First-principles data

GGA-PBE predicts that Mn (110) (space group Fm-3m) (8.7 Å slab) (remark: doubtful) has a calculated energy gap of 0.00 eV. When bulk Mn (β, P4132) is measured, the band gap is 0 eV (metallic, no gap).
PBE0@PBE predicts that Mo2TeS3 (space group Cm) has a calculated energy gap of 1.68 eV.
WC predicts that the (010) surface of HfTaNbC3 (space group Imm2) (11.2 Å film) has a calculated energy gap of 0.00 eV.
HSE06@PBE predicts that wurtzite AlAs (10-10) (space group P6_3mc) (14.0 Å slab) has a calculated energy gap of 2.17 eV. Experiment gives bulk AlAs (F-43m) a band gap of 2.16 eV.
GGA-PBEsol predicts that zincblende GeC (space group F-43m) has a calculated energy gap of 1.53 eV.
HSEsol predicts that FeTeSe (space group Pmn2_1) has a calculated energy gap of 1.35 eV.
PBE+D2 gives body-centered cubic K (111) (21.4 Å slab) a calculated energy gap of 0.00 eV. In the lab, bulk K (Im-3m) shows a band gap of 0 eV (a metal, no gap).
GGA-PBE gives B2NAs (space group Cm) a calculated energy gap of 0.00 eV.
GGA-PBE gives a (11-20)-oriented surface of europium aluminum silicide EuAl2Si2 (space group P-3m1) (8.4 Å slab) a calculated energy gap of 0.00 eV.
HSE gives the (11-20) surface of BaAgBi (space group P63/mmc) (9.8 Å film) a calculated energy gap of 0.85 eV.
GGA-PBEsol predicts that Fe2SbAsS2 (001) (space group P-1) (10.8 Å slab) (remark: doubtful) has a calculated energy gap of 0.00 eV.
PBE0 predicts that BaSrTiSnO6 (space group F-43m) has a calculated energy gap of 5.53 eV.
HSE06@PBE gives W4SeS7 (space group R3m) a calculated energy gap of 1.38 eV.
HSE06@PBE gives wurtzite CdS (space group P6_3mc) a calculated energy gap of 2.12 eV. Experiment gives it a band gap of 2.5 eV (wurtzite).
WC predicts that the (010) surface of KNa2Cl3 (space group Immm) (14.8 Å film) has a calculated energy gap of 5.15 eV.
HSE gives a 2D sheet of rhombohedral SbI3 (1-layer) a calculated energy gap of 2.77 eV. When bulk SbI3 (R-3) is measured, the band gap is 2.2 eV.
PW91 predicts that HfGeO4 (space group P2/c) has a calculated energy gap of 3.33 eV.
r2SCAN+rVV10 predicts that Ti2CSi (100) (space group Pmn2_1) (8.9 Å slab) has a calculated energy gap of 0.00 eV.
HSE06@PBE gives Ga6P3SbAs2 (space group Pm) a calculated energy gap of 1.08 eV.
PBE0 gives the (010) surface of Zn2SiO4 (space group Pbam) (4.7 Å film) a calculated energy gap of 4.07 eV. When bulk Zn2SiO4 (willemite, R-3) is measured, the band gap is 5.4 eV.
r2SCAN+D3(BJ) gives InGa2As2Sb (11-20) (space group P3m1) (8.5 Å slab) (remark: doubtful: the k-points may have missed a band edge, or a crossing of bands) a calculated energy gap of 1.18 eV.
PBEsol0 gives SbSI (space group P21/m) a calculated energy gap of 2.50 eV. As measured, SbSI (phase not stated) has a band gap of 1.84 eV (indirect, microrods).
PBE0@PBE predicts that the aluminum gallium phosphide AlGa3P4 (space group P-43m) has a calculated energy gap of 2.89 eV.
SCAN predicts that inverse Heusler Mn2CoAl (space group F-43m) has a calculated energy gap of 0.00 eV.
GGA-PBEsol gives Bh CoPt (11-20) (9.4 Å slab) a calculated energy gap of 0.00 eV. When bulk CoPt (P4/mmm) is measured, the band gap is 0 eV (metallic, no gap).
DFT-LDA predicts that Sn3Si3N8 (space group Pm) has a calculated energy gap of 1.45 eV.
GGA-PBE gives the (001) surface of Cu3Al (space group Pmmn) (9.1 Å film) a calculated energy gap of 0.00 eV.
WC gives the (0001) surface of hcp Rh (space group P63/mmc) (6.5 Å film) a calculated energy gap of 0.00 eV. Experiment gives bulk Rh (Fm-3m) a band gap of 0 eV (a metal, no gap).
HSEsol predicts that the magnesium chromium oxide MgCrO4 (space group Cmcm) has a calculated energy gap of 3.66 eV.
GGA-PBEsol gives a (110)-oriented surface of Fe2CoNi intermetallic (space group P4/mmm) (4.1 Å slab) a calculated energy gap of 0.00 eV.
GGA-PBEsol predicts that a (100)-oriented surface of indium silver telluride InAgTe2 (space group P-42_1m) (3.7 Å slab) has a calculated energy gap of 0.51 eV. In the lab, bulk InAgTe2 (I-42d) shows a band gap of 0.96 eV.
PBE0@PBE predicts that corundum-type In2O3 (0001) (4.9 Å slab) has a calculated energy gap of 3.30 eV. When bulk In2O3 (corundum (α), R-3c) is measured, the optical gap is 3.7 eV.